We ran r2SCAN on Mg2MoO5 (C2/m) and found that its crystallographic density Dx is 3.33 g/cm3, its decomposition energy (negative if stable) is 61 meV per atom and its cohesive energy is 5.46 eV atom⁻¹.
We ran PBEsol on BiPt3O4 (Pm-3n) and found that its ΔEf is -0.43 eV atom⁻¹.
When 2H-SiC (P63mc) is calculated with r2SCAN+rVV10, the cell volume per atom is 10.3 A^3/atom. In experiments on SiC (P63mc), the volume is 10.34 Å³/atom (diffraction).
When MoSbS4 (P-1) is calculated with r2SCAN+rVV10, the magnetic moment per atom is 0.00 μ_B/atom.
We ran r2SCAN on Na2BaMgI6 (P21) and found that its ΔEf is -1.56 eV atom⁻¹.
We ran r2SCAN on AgScIr2O6 (P-1) and found that its cell volume per atom is 11.8 A^3/atom.
We ran r2SCAN+rVV10 on Ge5Te3 (R3m) and found that its cell volume per atom is 25.7 A^3/atom.
When Zn3Ge3N4 (P21) is calculated with r2SCAN, the magnetic moment per atom is 0.00 μ_B/atom.